First-principles data

Q: What does PET-OMAD-S+D3(BJ) (machine-learned potential) give for triclinic C$_{22}$H$_{24}$S$_2$ (#2)?
A: The cell volume per atom is 8.8 Å³ per atom.
Measurements on C22H24S2 (P-1) find a volume of 9.79 Å³/atom (300 K, diffraction).

Task: estimate the SevenNet-0+D3(BJ) (machine-learned potential) result for rhombohedral CdSnCl$_6$ (#148).
Answer: cell volume per atom 24.9 Å³ per atom

Q: What does LDA give for trigonal Ag$_3$In$_2$ (#164)?
A: The cell volume per atom is 20.0 Å³ per atom.

Task: estimate the MACE-MPA-0 (machine-learned potential) result for cubic VReFe$_4$ (#216).
Answer: cell volume per atom 12.0 Å³ per atom

Q: What does r²SCAN give for orthorhombic LaZrNO$_2$ (#51)?
A: The cell volume per atom is 14.4 Å³ per atom.

Q: What does HSE06 give for monoclinic In$_4$CuO$_7$ (#12)?
A: The cell volume per atom is 13.7 Å³ per atom.

Q: What does PBEsol give for tetragonal ordered Cd$_{0.5}$Hg$_{0.5}$Se (#123)?
A: The cell volume per atom is 22.5 Å³ per atom.

Q: What does r²SCAN give for tetragonal ordered MgS$_{0.5}$Se$_{0.5}$ (#141)?
A: The cell volume per atom is 19.0 Å³ per atom.

Task: estimate the SevenNet-0 (machine-learned potential) result for Pb6SiO8 (F-43m).
Answer: cell volume per atom 20.6 Å³ per atom

Task: estimate the PET-OMat-S (machine-learned potential) result for Ca4MgIn3 (R-3m).
Answer: cell volume per atom 29.1 Å³ per atom

Task: estimate the PBEsol result for tetragonal Mo$_2$N (#141) (uniaxially strained by +0.8% along [110]).
Answer: cell volume per atom 11.8 Å³ per atom
In the lab, unstrained Mo2N (I41/amd) shows a volume of 11.76 Å³/atom (diffraction).

Task: estimate the PBEsol result for rhombohedral TiNb$_3$S$_6$Se$_2$ (#166).
Answer: cell volume per atom 19.2 Å³ per atom

Q: What does MACE-MPA-0 (machine-learned potential) give for Fe5RhPt2 (P3m1)?
A: The cell volume per atom is 13.5 Å³ per atom.

Q: What does r2SCAN+D3(BJ) give for As4Se2S3 (C2/c) (-2.4% uniaxial strain along [100])?
A: The cell volume per atom is 25.1 Å³ per atom.

Task: estimate the SevenNet-0 (machine-learned potential) result for hexagonal KScTe$_2$ (#194).
Answer: cell volume per atom 33.1 Å³ per atom

Q: What does r²SCAN give for Mo2IrO6 (P-3m1) (at 5 GPa) (remark: not the ground state)?
A: The cell volume per atom is 9.8 Å³ per atom.